Calculated properties

compound, space group, system, functional, remark, result, expt.
Ta-W-Mo compound Ta4W4Mo3, C2/m, -, DFT (r2SCAN), -, density of states within about 0.4 eV of the Fermi level 0.526 states/eV per atom, -
Zn4Hg2S3Se3, P1, "neutral vacant Hg site (Va_Hg) (next to 4 S), 24-atom simulation cell, with respect to the elemental phases", DFT (r2SCAN), -, formation energy 2.72 eV, -
Ti2Nb, I4/mmm, "(001) surface, 13.1 Å film", r²SCAN+SOC, -, density of states within about 0.2 eV of the Fermi level 1.723 states/eV per atom, -
Ca-Ni-Ga compound CaNi2Ga2, I4/mmm, "neutral vacant Ga site (Va_Ga), 25 atoms per supercell", DFT-PBEsol, -, density of states within about 0.4 eV of the Fermi level 0.606 states/eV per atom, -
Pt4Ni3Ga, I4/mmm, "(100) surface, 3.8 Å film", DFT (r2SCAN), -, work function 5.10 eV, -
Sr2In2Al, C2/m, "(001) surface, 10.5 Å film", DFT (r2SCAN), -, work function 2.94 eV, -
CaTaNb2O8, Cm, -, DFT (r2SCAN), -, volume 14.4 Å³ per atom, -
Mg-Ti-Zn compound MgTiZn6, P4/mmm, "Cd at the Mg position (Cd_Mg), substitution level 1/4", r²SCAN+SOC, doubtful: it includes the strain energy of another functional's geometry, substitution energy 0.51 eV, -
CuSr2O2Cl2, I4/mmm, "neutral vacant O site (Va_O), 35 atoms per supercell", hybrid DFT (HSE06), -, density of states within about 0.4 eV of the Fermi level 0.071 states/eV per atom, -
Mg-Pt-In compound Mg6PtIn2, P31m, "Ga at the In position (Ga_In), substitution level 1/12", hybrid DFT (HSE06), -, substitution energy 0.02 eV, -
BaPt2Cd4, P42/mnm, -, DFT (r2SCAN), -, lattice constant a 8.451 Å; lattice constant c 4.451 Å, "a = 8.372, c = 4.462 Å (293 K, diffraction)"
Ca4Pd2N (calcium palladium nitride), I4/mmm, "neutral O at an interstitial site (O_i), 35 atoms per supercell", DFT (LDA), -, density of states within about 0.4 eV of the Fermi level 0.318 states/eV per atom, -
Pt-Ni-Cu compound Pt2NiCu5, Pbam, "neutral Cu antisite on the Ni site (Cu_Ni), 32-atom simulation cell, with respect to the elemental phases", SOGGA, doubtful: it includes the strain energy of another functional's geometry, formation energy -0.24 eV, -
Ti-Pd compound Ti5Pd, P4/mmm, "neutral native Ti interstitial (Ti_i), titanium-rich, 24 atoms/cell", DFT-PBEsol, -, formation energy 2.92 eV, -
Ta-In compound Ta4In, C2/m, -, MVS, -, density of states within about 0.2 eV of the Fermi level 0.776 states/eV per atom, -
Mg-La compound Mg8La, I4/mmm, -, DFT-PBEsol, -, lowest optical phonon at the zone centre (negative if imaginary) 99.19 cm⁻¹, -
Mg-Rh-In compound MgRh4In3, I4/mmm, "neutral In antisite on the Mg site (In_Mg), 32-atom simulation cell, with respect to the elemental phases", r²SCAN+SOC, doubtful: it includes the strain energy of another functional's geometry, formation energy 0.45 eV, -
Co-Pt-Cu compound Co2PtCu2, Immm, "(110) surface plane, 6.3 Å slab", DFT-PBEsol, -, surface energy 1.91 J/m², -
AgNO3, P2_12_12, "(001) surface plane, 10.2 Å slab", r²SCAN+SOC, -, computed smallest direct gap 2.570 eV, -
WSeS, C2/m, -, HSE06+D3(BJ), doubtful: it includes the strain energy of another functional's geometry, energy of mixing from WSe2 and WS2 in the P63/mmc structure 1.748 meV/atom, -
In5Sn3, P4/mmm, "Ag substituting for In (site 1 of 3), 1 in 20", DFT (r2SCAN), doubtful, density of states within about 0.4 eV of the Fermi level 0.439 states/eV per atom, -
LiAuS2 (lithium gold sulfide), C2/m, "(100) surface plane, 13.4 Å slab", hybrid DFT (HSE06), -, computed smallest direct gap 2.013 eV, -
Al7GaSb7As, Pmm2, -, hybrid DFT (HSE06), -, density 4.318 g/cm³; mean distance to the nearest neighbour 2.619 Å; lattice constant a 4.322 Å; lattice constant b 8.641 Å; lattice constant c 12.21 Å; mean distance from As to its 4 nearest neighbours 2.532 Å, -
Au10Zn2Bi, P-1, "Al substituting for Zn (site 1 of 2), 1 in 4", hybrid DFT (HSE06), -, substitution energy -0.54 eV, -